First-principles data

MgN2Sn (R3m, rhombohedral) / PBEsol0 / calculated smallest direct gap 1.201 eV [experiment: MgN2Sn (alloy, Fm-3m): band gap = 2.3 eV]
Bi2Sb2SeTe5 (Cm) / PBE+D3(BJ) / lattice constant a 15.28 Å / lattice constant b 4.247 Å / lattice constant c 9.574 Å / density 7.392 g/cm³ / mean distance to the nearest neighbour 2.905 Å / β of the conventional cell 94.45 °
Pt / PBEsol / elastic constant C44 83.16 GPa / Poisson's ratio (Hill average) 0.390 / longitudinal speed of sound in a polycrystal 4.223 km/s / transverse speed of sound in a polycrystal 1.794 km/s / elastic Debye temperature 244.3 K [experiment: C44 = 76.5 GPa (single crystal, 300 K), Poisson's ratio = 0.39, longitudinal speed of sound = 3.96 km/s (298 K), transverse speed of sound = 1.747 km/s (cubic, 0 K), Debye temperature = 240 K (compiled low-temperature limit)]
MgZnO2 (P-4m2), +3.6% shear strain between [100] and [001] / LDA / mean distance to the nearest neighbour 1.947 Å / shortest distance from O to its first shell of neighbours 1.942 Å / longest distance from O to its first shell of neighbours 1.960 Å
CuO8Zn7 (Amm2, orthorhombic) / AM05 (remark: doubtful: the run may have ended in a false, metastable or unconverged electronic or spin state) / calculated band gap 0.0 eV
O4TaV (I4_1md, tetragonal) / PBEsol / net moment 0.3 μB per atom
Mn3Sn (P6_3/mmc, hexagonal), FM ordering / LDA+SOC / net moment 1.1 μB per atom
PS3Sn, nanosheet / PBE / calculated band gap 1.6 eV
Cs2F6Pd (Fm-3m, cubic), uniaxially strained by +1% along [111] / PBEsol / energy relative to the unstrained cell -0.014 meV/atom / uniaxial stress, positive in tension 0.143 GPa
α-N4Si3, +2.4% strain along the [0001] axis, no transverse cell relaxation / PBE / mean distance to the nearest neighbour 1.751 Å / shortest distance from Si to its first shell of neighbours 1.747 Å / longest distance from Si to its first shell of neighbours 1.780 Å
Al2B2N3Sb (Amm2, orthorhombic), at a pressure of 4 GPa / PBEsol / volume 13 Å³ per atom
TaVO5 (P2/m) / PBEsol / volume 12 Å³ per atom [experiment: TaVO5 (Pnma): volume = 16.19 Å³/atom (diffraction)]
O2SeZnZr (P4/mmm, tetragonal), keeping the CdZrO2Se lattice / PBE / density of states within about 0.2 eV of the Fermi level 0.285 states/eV per atom
WS2, sheet, +3% uniaxial strain along a shortest lattice vector / GFN1-xTB (tight binding) / density of states within about 0.2 eV of the Fermi level 0.309 states/eV per atom / energy relative to the unstrained cell 6.173 meV/atom / uniaxial stress, positive in tension 1.981 N/m
Cl8HfTi (P2, monoclinic) / HSE06 / calculated smallest direct gap 3.744 eV
C2SiW (I-42d, tetragonal), (001) biaxial strain, ε = -2% / PBEsol / strain normal to the (001) plane 2.600 %
α-Ta, ε_biax = +1.5% in the (001) plane, all other strains zero / SCAN / density of states within about 0.2 eV of the Fermi level 1.340 states/eV per atom / mean Fermi velocity 6.045 10⁵ m/s
NbO10PTa2 (Pm, monoclinic) / PET-OMAD-S (machine-learned potential) / lowest optical phonon at the zone centre (negative if imaginary) -472.2 cm⁻¹
AgCuN (P6_3/mmc, hexagonal), initially P63/mmc / PET-OMAD-S (machine-learned potential) / volume 12 Å³ per atom
Al2PAs (P3m1) / PBE / calculated smallest direct gap 1.855 eV
B20 AlPt (P2_13, cubic), at a pressure of 9 GPa / PBE / calculated band gap 0.0 eV [experiment: AlPt (cubic chiral B20 (FeSi type), P213) at ambient pressure: band gap = 0 eV (metallic, no gap)]
CNbSiTi (P4/mmm, tetragonal) / PBE / volume 14 Å³ per atom
S4Se3Zn7 (R3m, rhombohedral), (0001) biaxial strain, ε = +0.8% / PBEsol / hole mass (harmonic mean over directions) 0.353 m_e / energy relative to the unstrained cell 1.006 meV/atom / mean in-plane stress, positive in tension 1.129 GPa
rock-salt MgSe (Fm-3m, cubic) / PBE+SOC / shear modulus (Hill average) 41.65 GPa / Young's modulus (Hill average) 101.8 GPa / elastic constant C11 115.1 GPa / elastic constant C12 34.10 GPa / elastic constant C44 42.45 GPa
Sn3Si5C4Ge4 (P3m1), at 5 GPa / PBEsol / density of states within about 0.4 eV of the Fermi level 0.218 states/eV per atom
Mg2SnSiN4 (I-4) / HSE06@PBE / calculated smallest direct gap 3.510 eV
Co2FePd (P4/mmm, tetragonal) / EAM (force field) / volume 12 Å³ per atom
GeMg2O4 (P-3m1, trigonal) / PBEsol / bulk modulus 113 GPa [experiment: GeMg2O4 (phase not stated): bulk modulus = 179 GPa]
Pd4GeSi (P-6m2) / MACE-MPA-0 (machine-learned potential) / volume 15 Å³ per atom
TiInN2 (C2/m), -0.5% uniaxial strain along [010] / PBEsol / density of states within about 0.2 eV of the Fermi level 0.408 states/eV per atom
LuMgOsY (F-43m, cubic) / PBEsol / density 9.617 g/cm³ / mean distance to the nearest neighbour 2.994 Å / lattice constant a 6.913 Å / mean distance from the Mg site to its 8 nearest neighbours 2.994 Å
Ba2O6TiZr (Amm2, orthorhombic) / PBEsol / lattice constant a 8.082 Å / lattice constant b 5.834 Å / lattice constant c 5.866 Å / density 6.120 g/cm³ / mean distance to the nearest neighbour 2.125 Å